rhombohedral Pb3MgS3Se (space group R3m, rhombohedral) (under biaxial strain of +4.5% in the (0001) plane, other dimensions fixed) was studied in r²SCAN, where its optical absorption threshold at 10 per micron equals 2.331 eV, its optical reflectivity at a wavelength of 589 nm equals 38.20 %, its n(589 nm) equals 4.219, its extinction coefficient k at 589 nm equals 0.260, its n(193 nm) equals 1.050 and its extinction coefficient k at 193 nm equals 1.426.
Ti2Cu3Ag3 (space group Pmm2) (+1.2% biaxial strain in the (001) plane) was studied in EAM (force field), where its E(ε) − E(0) equals 2.110 meV/atom and its half-trace of the in-plane stress tensor (compression negative) equals 1.767 GPa.
Within DFT-LDA, tetragonal rubidium (Rb) (space group I4/mmm, tetragonal) is found to have a cell volume per atom of 77.5 Å3/atom. Experiment gives Rb (Im-3m) a volume of 88.56 Å³/atom (90 K, diffraction).
hexagonal Al3Zr5C (space group P63/mcm, hexagonal) was studied in BEEF-vdW, where its DOS within ~0.4 eV of EF equals 0.782 states/eV per atom.
rhombohedral lutetium scandate (LuScO3) (space group R3m, rhombohedral) was studied in r²SCAN, where its average electron effective mass equals 0.90 mₑ.
Within rVV10, monoclinic C5H5ClIN (space group P21/m, monoclinic) (ε_[001] = -1.5%, uniaxial) is found to have a cell volume per atom of 13.8 Å3/atom. When unstrained C5H5ClIN (P21/m) is measured, the volume is 14.63 Å³/atom (295 K, diffraction).
rhombohedral ordered Mg0.4Cd0.6Se0.6Te0.4 (space group R3m, rhombohedral) (ε_biax = -4.5% in the (10-10) plane) was studied in PET-MAD-S 1.6+D3(BJ) (machine-learned potential), where its cell volume per atom equals 28.5 Å3/atom.
Within PET-OMat-S (machine-learned potential), tetragonal Mn2EuLaO6 (space group P4/mmm, tetragonal) is found to have a shear modulus (VRH average) of 85.21 GPa, an E_VRH of 216.9 GPa, an elastic constant C11 of 266.4 GPa, an elastic constant C12 of 106.1 GPa, an elastic constant C13 of 105.9 GPa and an elastic constant C33 of 262.6 GPa.
C2N2Se3 (space group Pnma) (at 3 GPa) was studied in r2SCAN+D4 (remark: doubtful), where its hole conductivity effective mass (directional harmonic mean) equals 1.738 mₑ.
FeNi2B (space group Pnma) was studied in GGA-PBEsol, where its DOS within ~0.4 eV of EF equals 0.795 states/eV per atom, its spin polarisation near the Fermi level equals -48.82 % and its maximum spin magnetic moment on a single atom equals 2.278 μB.
orthorhombic ordered MnS0.5Te0.5 (space group Pmc21, orthorhombic) was studied in vdW-DF-C09, where its net spin moment equals 2.46 μ_B/atom.
monoclinic ordered Mg0.2Cd0.4Hg0.4Te (space group C2/m, monoclinic) (P = 2 GPa) was studied in r²SCAN, where its unit-cell parameter a equals 14.09 Å, its unit-cell parameter b equals 4.203 Å, its c equals 10.38 Å, its ρ_calc equals 7.891 g/cm^3, its average distance from each atom to its closest neighbor equals 2.954 Å and its minimum first-shell distance around Cd equals 2.973 Å.
Within MACE-MPA-0 (machine-learned potential), Al4BN4As (space group R3m) is found to have an enthalpy of formation of -0.83 eV/atom.
tetragonal HfCu2BeTe4 (space group I-4, tetragonal) was studied in r²SCAN, where its cell volume per atom equals 27.0 Å3/atom.
Within GW (G₀W₀@r2SCAN), tetragonal Bi2Au2O2SSe (space group P4mm, tetragonal) is found to have a calculated lowest direct band-gap energy E_dir of 0.885 eV.
Within GGA-PBEsol, orthorhombic Hf2LaKO6 (space group Amm2, orthorhombic) (P = 2.5 GPa) is found to have a longest K bond length in the first coordination shell of 3.090 Å and a volumetric change of -1.507 %.
Within PBEsol+DMFT, WV4 (space group I4/m) is found to have a long-time d-shell moment in the paramagnet (maximum over sites) of 0.279 μB, a largest instantaneous d-shell magnetic moment of 1.888 μB and an effective mass enhancement of 1.285.
monoclinic GaMg (space group C2/m, monoclinic) (ε_[001] = +1.6%, uniaxial) was studied in GGA-PBEsol, where its cell volume per atom equals 19.1 Å3/atom. In the lab, unstrained GaMg (I41/a) shows a volume of 19.16 Å³/atom (diffraction).
hexagonal RbAs4N3O6 (space group P6/mmm, hexagonal) was studied in HSE06+D3(BJ), where its optical absorption threshold at 10 per micron equals 4.965 eV, its optical reflectivity at a wavelength of 589 nm equals 9.950 %, its n(589 nm) equals 1.922, its extinction coefficient k at 589 nm equals 0.000, its n(193 nm) equals 2.273 and its extinction coefficient k at 193 nm equals 1.054.
Within PET-OMat-S (machine-learned potential), Tl4CdHgSi2Te8 (space group P-42m) is found to have a cell volume per atom of 33.4 Å3/atom.
orthorhombic ordered Cd0.25Mg0.75O (space group Pmm2, orthorhombic) was studied in GGA-PBEsol, where its static dielectric constant κ equals 7.0.
tetragonal neptunium tetrafluoride (NpF4) (space group I41/amd, tetragonal) was studied in GGA-PBEsol, where its maximum spin magnetic moment on a single atom equals 2.589 μB.
Within GFN1-xTB (tight binding), tetragonal Ti4O5 (space group I4/m, tetragonal) (ε_biax = +2% in the (001) plane) is found to have a DOS within ~0.2 eV of EF of 2.296 states/eV per atom, an E(ε) − E(0) of 2.663 meV/atom and a half-trace of the in-plane stress tensor (compression negative) of 1.548 GPa.
Within r²SCAN, Cd4Mg3S2Se5 (space group R3m) is found to have a cell volume per atom of 21.1 Å3/atom.
Within rev-vdW-DF2, tetragonal bismuth oxide bromide (ε_biax = -1.5% in the (001) plane) is found to have an optical absorption threshold at 10 per micron of 3.319 eV, an optical reflectivity at a wavelength of 589 nm of 23.89 %, a n(589 nm) of 2.913, an extinction coefficient k at 589 nm of 0.000, a n(193 nm) of 1.412 and an extinction coefficient k at 193 nm of 2.216. As measured, BiOBr (layered BiOBr, P4/nmm) has a refractive index of 2.2 (nanostructure, at 1550 nm, in the basal plane, spectral ellipsometry).
triclinic Ag3CuSi2Se6 (space group P1, triclinic) (P = 6 GPa) was studied in HSE, where its calculated bandgap energy equals 1.42 eV.
iodide of Millon's base (Hg2NI) was studied in r²SCAN, where its hole conductivity effective mass (directional harmonic mean) equals 0.603 mₑ.
tetragonal V2MgO4 (space group I41/amd, tetragonal) (P = 2.5 GPa) was studied in r²SCAN, where its volumetric change equals -1.298 %.
Within HSE, monoclinic ordered Cd0.8Zn0.2Se0.6S0.2Te0.2 (space group C2, monoclinic) (C2 site ordering, fraction of unlike pairs = 40%) is found to have an energy relative to the Imm2 ordering with 40% unlike pairs of -0.275 meV/atom.
rock-salt ScN (space group Fm-3m) was studied in GGA-PBEsol, where its cell volume per atom equals 11.1 Å3/atom. In the lab, ScN (Fm-3m) shows a volume of 11.46 Å³/atom (diffraction).
SrMnP (space group P4/nmm) (at 1.5 GPa) was studied in r²SCAN (remark: doubtful), where its cell volume per atom equals 21.8 Å3/atom.
Within r2SCAN+D3(BJ), monoclinic CH7P7O4 (space group Pc, monoclinic) (ε_biax = +2% in the (100) plane) is found to have an average electron effective mass of 2.42 mₑ.